DFT results

crystal & symmetry & system & theory & remark & result & experiment \\
\hline
NaLaTi2O6 & R3 & - & DFT (PBEsol) & - & cell parameter a 5.452 Å; cell length c 13.31 Å; density 5.139 g/cm³; mean nearest-neighbour distance 2.008 Å & - \\
C$_4$H$_6$N$_2$S$_3$ & P2$_1$/c, monoclinic & - & HSE06+D3 & - & cell parameter a 9.326 Å; cell parameter along the b axis 22.19 Å; cell length c 7.590 Å; density 1.559 g/cm³; mean nearest-neighbour distance 1.272 Å; β (conventional cell) 104.7 ° & - \\
Co4CuSe8 & F-43m & -1% biaxial strain in the (111) plane & DFT (r2SCAN) & - & cell parameter a 9.851 Å; density 6.470 g/cm³; mean nearest-neighbour distance 2.337 Å; shortest Se–neighbor distance in the first coordination shell 2.328 Å; distance from Se to its farthest first-shell neighbor 2.387 Å; ε$_⊥$ (normal to the (111) plane) 1.207 % & - \\
C$_6$H$_8$Al$_2$O$_4$ & P$\bar{1}$, triclinic & 1.5 GPa & rVV10 & - & cell parameter a 4.960 Å; cell parameter along the b axis 4.948 Å; cell length c 7.799 Å; density 1.792 g/cm³; mean nearest-neighbour distance 1.156 Å; shortest Al–neighbor distance in the first coordination shell 1.753 Å & - \\
Ta$_4$RhSn & I422, tetragonal & - & DFT (PBEsol) & - & cell parameter a 6.407 Å; cell length c 5.224 Å; density 14.64 g/cm³; mean nearest-neighbour distance 2.701 Å & - \\
CsAuTeSe$_2$ & C2/c, monoclinic & - & DFT (PBEsol) & - & cell parameter a 6.764 Å; cell parameter along the b axis 12.98 Å; cell length c 7.635 Å; density 6.411 g/cm³; mean nearest-neighbour distance 2.685 Å; β (conventional cell) 108.1 ° & - \\
MnB$_4$ & Pnnm, orthorhombic & +2.25% strain applied along the [100] axis & DFT (r2SCAN) & - & cell parameter a 4.699 Å; cell parameter along the b axis 5.324 Å; cell length c 2.924 Å; density 4.458 g/cm³; mean nearest-neighbour distance 1.771 Å; shortest B–neighbor distance in the first coordination shell 1.711 Å & unstrained MnB4 (monoclinic): density = 4.45 g/cm³ (theoretical density from lattice) \\
MgCd$_2$SSe$_2$ & P3m1, trigonal & - & DFT (r2SCAN) & - & cell parameter a 3.915 Å; cell length c 9.612 Å; density 5.716 g/cm³; mean nearest-neighbour distance 2.744 Å & - \\
CrWN$_2$ & Cm, monoclinic & - & DFT (PBEsol) & - & cell parameter a 4.909 Å; cell parameter along the b axis 2.875 Å; cell length c 5.508 Å; density 11.79 g/cm³; mean nearest-neighbour distance 2.091 Å; β (conventional cell) 107.1 ° & - \\
InAl$_5$SbAs$_5$ & P3m1, trigonal & 2 GPa & hybrid DFT (HSE06) & - & cell parameter a 4.073 Å; cell length c 20.12 Å; density 4.285 g/cm³; mean nearest-neighbour distance 2.465 Å; shortest Al–neighbor distance in the first coordination shell 2.434 Å; distance from Al to its farthest first-shell neighbor 2.566 Å & - \\
ZnP2 & Pna21 & at 20 GPa & hybrid DFT (HSE06) & - & cell parameter a 8.812 Å; cell parameter along the b axis 4.827 Å; cell length c 4.690 Å; density 4.240 g/cm³; mean nearest-neighbour distance 2.126 Å; shortest P–neighbor distance in the first coordination shell 2.089 Å & ZnP2 (phase not stated) at ambient pressure: density = 3.51 g/cm³ \\
Nb$_5$Se$_2$ & I4/mmm, tetragonal & - & rVV10 & - & cell parameter a 3.396 Å; cell length c 23.83 Å; density 7.522 g/cm³; mean nearest-neighbour distance 2.785 Å & - \\
ordered Hf$_{0.25}$Zr$_{0.75}$S$_{0.75}$Se$_{1.25}$ & Cm, monoclinic & - & HSE06+D3 & - & cell parameter a 25.78 Å; cell parameter along the b axis 3.724 Å; cell length c 6.436 Å; density 5.229 g/cm³; mean nearest-neighbour distance 2.597 Å; β (conventional cell) 104.2 ° & - \\
ordered Sn$_{0.5}$Ge$_{0.5}$Se$_2$ & P$\bar{4}$2c, tetragonal & - & DFT (r2SCAN) & - & cell parameter a 5.979 Å; cell length c 9.900 Å; density 4.761 g/cm³; mean nearest-neighbour distance 2.402 Å & - \\
AuCu$_3$Sn$_4$ & P$\bar{3}$m1, trigonal & +0.5% strain applied along the [11$\bar{2}$0] axis & DFT (r2SCAN) & - & cell parameter a 4.192 Å; cell length c 10.30 Å; density 9.100 g/cm³; mean nearest-neighbour distance 2.619 Å; shortest Sn–neighbor distance in the first coordination shell 2.702 Å; distance from Sn to its farthest first-shell neighbor 2.838 Å & - \\
PrNi$_5$ & P6/mmm, hexagonal & (0001) plane strained biaxially by +1.6% & DFT (PBEsol) & - & cell parameter a 4.864 Å; cell length c 3.893 Å; density 9.044 g/cm³; mean nearest-neighbour distance 2.468 Å; shortest Pr–neighbor distance in the first coordination shell 2.808 Å; distance from Pr to its farthest first-shell neighbor 3.115 Å & unstrained PrNi5 (CaCu5 type, P6/mmm): a = 4.948, c = 3.973 Å, density = 8.55 g/cm³ (X-ray density from lattice constants) \\
In$_4$Al$_2$NAs$_5$ & P3m1, trigonal & 3 GPa & DFT (r2SCAN) & - & cell parameter a 4.028 Å; cell length c 19.87 Å; density 5.365 g/cm³; mean nearest-neighbour distance 2.381 Å; shortest Al–neighbor distance in the first coordination shell 1.851 Å; distance from Al to its farthest first-shell neighbor 2.448 Å & - \\
MgIr4Ga3 & R-3m & at 8 GPa & DFT (PBEsol) & - & cell parameter a 4.236 Å; cell length c 20.70 Å; density 15.53 g/cm³; mean nearest-neighbour distance 2.555 Å; mean first-shell distance at the Ir site 2.693 Å & - \\
Hf$_4$ZnGaN$_2$ & P$\bar{6}$m2, hexagonal & - & DFT (r2SCAN) & - & cell parameter a 3.207 Å; cell length c 13.78 Å; density 11.86 g/cm³; mean nearest-neighbour distance 2.390 Å & - \\
ordered SnTaTe$_{0.25}$Se$_{0.75}$ & I4mm, tetragonal & (001) plane strained biaxially by +1% & r2SCAN+D3(BJ) & - & cell parameter a 5.399 Å; cell length c 19.28 Å; density 9.240 g/cm³; mean nearest-neighbour distance 2.769 Å; shortest Ta–neighbor distance in the first coordination shell 2.679 Å; distance from Ta to its farthest first-shell neighbor 3.243 Å & - \\
C$_8$H$_6$S$_2$ & P2$_1$/c, monoclinic & - & r2SCAN+D3(BJ) & - & cell parameter a 8.330 Å; cell parameter along the b axis 5.810 Å; cell length c 7.975 Å; density 1.509 g/cm³; mean nearest-neighbour distance 1.197 Å; β (conventional cell) 108.5 ° & a = 7.734, b = 5.729, c = 8.933 Å (single crystal, 133 K, single-crystal X-ray diffraction, on the paper's own axes) \\
C2H4N4 & Cc & - & rVV10 & - & cell parameter a 4.555 Å; cell parameter along the b axis 12.57 Å; cell length c 7.018 Å; density 1.453 g/cm³; mean nearest-neighbour distance 1.179 Å; β (conventional cell) 106.9 ° & - \\
PuRuB$_4$ & Cmmm, orthorhombic & +2% strain applied along the [010] axis & DFT (PBEsol) & not the ground state & cell parameter a 7.307 Å; cell parameter along the b axis 9.558 Å; cell length c 3.450 Å; density 10.71 g/cm³; mean nearest-neighbour distance 1.985 Å; shortest B–neighbor distance in the first coordination shell 1.749 Å & - \\
W$_2$Ir$_3$Co$_3$ & P$\bar{6}$m2, hexagonal & (11$\bar{2}$0) plane strained biaxially by -0.75% & DFT (PBEsol) & - & cell parameter a 5.330 Å; cell length c 4.153 Å; density 18.11 g/cm³; mean nearest-neighbour distance 2.580 Å; shortest Ir–neighbor distance in the first coordination shell 2.581 Å; distance from Ir to its farthest first-shell neighbor 2.769 Å & - \\
GaAlSe3 & Cmc21 & -1% uniaxial strain along [001] & r2SCAN+D3(BJ) & - & cell parameter a 3.799 Å; cell parameter along the b axis 19.71 Å; cell length c 6.162 Å; density 4.804 g/cm³; mean nearest-neighbour distance 2.400 Å; shortest Se–neighbor distance in the first coordination shell 2.346 Å & - \\
Sn$_2$SbTeSe$_3$ & C2, monoclinic & - & DFT (r2SCAN) & - & cell parameter a 14.08 Å; cell parameter along the b axis 8.327 Å; cell length c 9.937 Å; density 5.716 g/cm³; mean nearest-neighbour distance 2.814 Å; β (conventional cell) 133.8 ° & - \\
BeCu$_2$GeSe$_4$ & I$\bar{4}$2m, tetragonal & - & DFT (r2SCAN) & - & cell parameter a 5.383 Å; cell length c 11.22 Å; density 5.359 g/cm³; mean nearest-neighbour distance 2.320 Å & - \\
B$_3$Al$_4$As$_6$Sb & Imm2, orthorhombic & - & DFT (r2SCAN) & - & cell parameter a 3.755 Å; cell parameter along the b axis 3.765 Å; cell length c 38.62 Å; density 4.328 g/cm³; mean nearest-neighbour distance 2.291 Å & - \\
La$_2$ZnPtO$_6$ & C2/m, monoclinic & - & hybrid DFT (HSE06) & - & cell parameter a 9.785 Å; cell parameter along the b axis 5.547 Å; cell length c 5.666 Å; density 8.384 g/cm³; mean nearest-neighbour distance 2.086 Å; β (conventional cell) 125.2 ° & - \\
Ir$_3$Si$_2$ & P$\bar{3}$m1, trigonal & (0001) plane strained biaxially by -1% & DFT (r2SCAN) & - & cell parameter a 3.945 Å; cell length c 5.230 Å; density 14.91 g/cm³; mean nearest-neighbour distance 2.397 Å; shortest Si–neighbor distance in the first coordination shell 2.366 Å; distance from Si to its farthest first-shell neighbor 2.807 Å & unstrained Ir3Si2 (hexagonal, P63/mmc): density = 15.22 g/cm³ \\
La$_3$RuGa & Fmmm, orthorhombic & - & DFT (r2SCAN) & - & cell parameter a 6.756 Å; cell parameter along the b axis 9.567 Å; cell length c 16.34 Å; density 7.387 g/cm³; mean nearest-neighbour distance 2.929 Å & - \\
ZrPt$_4$Au$_4$ & I4/mmm, tetragonal & - & DFT (r2SCAN) & - & cell parameter a 8.521 Å; cell length c 4.143 Å; density 18.32 g/cm³; mean nearest-neighbour distance 2.826 Å; shortest Au–neighbor distance in the first coordination shell 2.838 Å; distance from Au to its farthest first-shell neighbor 2.888 Å & - \\